Simulation summary

Calculations on a magnesium atom occupying a tin lattice site (Mg_Sn) (next to 4 Sn) in tetragonal ordered Si0.5Sn0.5 (I-4m2) (1 of 25 replaced) with MS-PBEl yield a N(E) within ~0.4 eV of E_F of 0.126 states/eV per atom.
Calculations on Zr substituting for Ta in TaP (I41md) (1 in 18) with PET-OMat-S+D3(BJ) (machine-learned potential) yield a substitution energy of -0.53 eV.
With r2SCAN+rVV10, we obtain for a neutral vacant gold site (Va_Au) (next to 3 In and 6 Mg) in hexagonal MgAuIn (P-62m) (calculated in a cell of 27 atoms) a N(E) within ~0.4 eV of E_F of 0.307 states/eV per atom.
Calculations on stannite Cu2HgSiTe4 (I-42m) with HISS yield a calculated max. energy gap near E_F of 1.230 eV and a calculated highest occupied to lowest unoccupied eigenvalue gap of 1.230 eV.
With BEEF-vdW, we obtain for a selenium atom occupying a nitrogen lattice site (Se_N) (4-fold site) in orthorhombic K2BC3N3 (Fdd2) (1 of 12 replaced) a net magnetic moment of the simulation cell (spin only) of 1 μ_B and a max. atomic spin moment m_s of 0.360 μ_B.
With DFT (r2SCAN), we obtain for a neutral vacant indium site (Va_In) in monoclinic indium sulfide (Cm) (calculated in a cell of 35 atoms) an average nearest-neighbor outward relaxation at the defect site of -0.441 Å and a maximum host-atom displacement Δr_max of 1.958 Å.
Calculations on the (110) facet of tetragonal Ni4AgAl5 (P4/mmm) (film 8.1 angstroms in thickness) with hybrid DFT (HSE06) yield a calculated energy band gap of 0.00 eV.
Calculations on the (110) facet of cubic MgZrPtPd (F-43m) (film 11.4 angstroms in thickness) with r2SCAN+D3(BJ)+SOC (remark: doubtful: it includes the strain energy of another functional's geometry) yield an E_surf of 1.80 J/m².
With r2SCAN+D3(BJ)-ATM, we obtain for a rhenium atom occupying a germanium lattice site (Re_Ge) (site 1 of 3) in triclinic CaGe2O5 (1 of 8 replaced) a substitution energy of 1.41 eV.
With HISS, we obtain for a thin (001)-oriented layer of MoCo2 (~8 Å thick ({0001} of the parent hexagonal lattice), outermost Co replaced by Ni) a net magnetization of 0.93 μB/atom.
Calculations on a two-dimensional (2D) nanosheet of monoclinic HfTaS2Se2 (P2/m) (1-layer slab) with DFT-LDA (remark: doubtful) yield a work function Φ of 5.26 eV.
With DFT (r2SCAN), we obtain for the (111) facet of cubic Ra2Sn (Fm-3m) (film 14.7 angstroms in thickness) an E_surf of 0.30 J/m².
Calculations on a cadmium atom occupying an aluminum lattice site (Cd_Al) in rhombohedral ZnAlAsS (R3m) (1 of 16 replaced) with r2SCAN+D3(BJ)-ATM (remark: doubtful: the moment doesn't fit the electron count, so bands are partly filled on this k-mesh) yield a net magnetic moment of the simulation cell (spin only) of 0.500 μ_B and a max. atomic spin moment m_s of 0.050 μ_B.
With DFT (r2SCAN), we obtain for the (010) surface of MnFe3Co (Cmmm) (9.9 Å film) (remark: doubtful) a work function Φ of 4.92 eV.
With DFT (r2SCAN), we obtain for a neutral vacant silicon site (Va_Si) in tetragonal Sr2Mg2SiGe (P4mm) (calculated in a cell of 24 atoms) an average nearest-neighbor outward relaxation at the defect site of 0.004 Å and a maximum host-atom displacement Δr_max of 0.091 Å.
Calculations on a neutral Ir-on-Ru antisite in VRuIr6 (P4/mmm) (32-atom cell) with DFT-LDA yield a N(E) within ~0.4 eV of E_F of 0.929 states/eV per atom.
Calculations on a thin (100)-oriented layer of Mg4PdAl (ca. 10 Å thick, outermost magnesium exchanged for cadmium) with MS-B86bl yield a N(E) within ~0.2 eV of E_F of 0.413 states/eV per atom.
Calculations on a lithium atom occupying a silver lattice site (Li_Ag) (next to 10 Ag and 2 Al) in monoclinic Ag2Al (P2/m) (1 of 16 replaced) with DFT (PBEsol) (remark: doubtful) yield a N(E) within ~0.4 eV of E_F of 0.269 states/eV per atom.
Calculations on a rhenium atom occupying a hafnium lattice site (Re_Hf) in tetragonal strontium hafnate (I4/mcm) (1 of 8 replaced) with hybrid DFT (HSE06) yield a lattice parameter along the a axis of 5.728 Å, a cell length c of 8.253 Å, a doped-site bond distance d_avg, averaged over the 6 nearest neighbours of 2.028 Å and a relative change in volume per atom of -1.031 %.
With PET-OMAD-S (machine-learned potential), we obtain for monoclinic Zr2Ta4Mo2Si3Ge (C2) an isotropic aggregate V_S of 2.906 km s⁻¹ and a Debye temperature Θ_D from the average sound velocity of 380.4 K.
With hybrid DFT (HSE06), we obtain for C substituting for Zn in ilmenite-type ZnSnO3 (R-3) (1 in 8) a calculated max. energy gap near E_F of 1.760 eV and a calculated highest occupied to lowest unoccupied eigenvalue gap of 1.545 eV. As measured, undoped ZnSnO3 (R-3) has a band gap of 3.7 eV (powder, optical absorption).
With DFT (r2SCAN), we obtain for Ge substituting for Al (next to 12 Sc) in Sc5Al3 (C2/m) (1 in 12) a N(E) within ~0.4 eV of E_F of 0.935 states/eV per atom.
With DFT-LDA, we obtain for B substituting for Zn in Cs3ZnH5 (I4/mcm) (1 in 4) (remark: doubtful: it includes the strain energy of another functional's geometry) a substitution energy of 0.57 eV.
Calculations on orthorhombic HfNb2Sb (Cmcm) with rev-vdW-DF2 yield a N(E) within ~0.4 eV of E_F of 0.739 states/eV per atom.